DFT results

We ran DFT (LDA) on CsCl-type CoSi and found that its magnetization M is 0.0 Bohr magnetons per atom.

When Ba [Im-3m] is calculated with PW91, the V/N is 63 A^3/atom. In the lab, Ba (Im-3m) shows a volume of 63.44 Å³/atom (300 K, diffraction).

We ran DFT-PBE on TaNbCN [Cm] (+2.4% uniaxial strain along [100]) and found that its V/N is 11 A^3/atom.

We ran DFT-PBE on InAlO3 [P6_3/mmc, no. 194] and found that its theoretical direct gap E_g,dir is 2.454 eV.

When Al2In2ScYN6 [P3m1, no. 156] (-0.5% uniaxial strain along [0001]) is calculated with DFT-PBE, the theoretical E_gap is 1.5 eV.

We ran DFT-PBE on PtAgRu3 [R3m] and found that its E_f is 0.2 eV per atom.

When Mg3MnZn2O6 [P3m1] (P3m1 order with 0% unlike pairs) is calculated with rigid-ion Morse (force field), the V/N is 12 A^3/atom.

When NiCoFe [P3m1, no. 156] is calculated with EAM (force field), the shear modulus (VRH average) is 55.83 GPa, the VRH Young's modulus is 149.7 GPa, the elastic stiffness c11 is 274.1 GPa, the elastic stiffness c12 is 114.7 GPa, the elastic stiffness c13 is 82.70 GPa and the elastic stiffness c33 is 298.2 GPa. As measured, NiCoFe (fcc, Fm-3m) has a shear modulus of 62.1 GPa and a Young's modulus of 162.3 GPa (tensile test).

When Hf2CS MAX phase [P6_3/mmc, no. 194] is calculated with LAK (remark: doubtful: it includes the strain energy of another functional's geometry), the E_f is -1.4 eV per atom.

When ordered HgS0.5Se0.5 [P3m1, no. 156] (-3.6% biaxial strain in the (0001) plane, other dimensions held) is calculated with DFT-PBEsol (remark: without LO-TO splitting), the highest phonon wavenumber at q = 0 (without LO–TO splitting) is 280 1/cm.

We ran DFT (LDA) on ordered Ge2.5Si0.5N4 [I-4, no. 82] (remark: doubtful) and found that its hole effective mass m_h* harmonically averaged over directions is 1.397 m₀.

When MnMg2As2O8 [P2_1/c, no. 14] is calculated with DFT-r2SCAN, the maximum site-projected spin moment is 4.570 μ_B.

We ran r²SCAN+rVV10 on CrO3 [Ama2] (-2.4% biaxial strain in the (001) plane) (remark: doubtful) and found that its hole effective mass m_h* harmonically averaged over directions is 2.336 m₀.

When 6H-SiC [P63mc] (+4.5% biaxial strain in the (0001) plane) is calculated with DFT-PBEsol, the lattice parameter a is 3.219 Å, the unit-cell edge length c is 14.99 Å, the calculated density is 2.970 g/cm3, the average nearest-neighbor distance ⟨d_NN⟩ is 1.898 Å, the smallest first-neighbour distance of silicon is 1.895 Å and the longest Si–neighbour distance in the first coordination sphere is 1.955 Å. Experimentally, unstrained SiC (wurtzite, 6-layer polytype, P63mc) has a = 3.08 Å (listed c/a implies six-layer (6H) cell). Experimentally, unstrained SiC (α (6H), P63mc) has a density of 3.2 g/cm³.

When CdMgHg2STe3 [Pmm2] is calculated with DFT-PBE, the V/N is 33 A^3/atom.

When a sheet of TaMoSe4 (-2.4% biaxial strain in its plane) is calculated with PBE+rVV10L, the vacuum work function is 5.4 eV.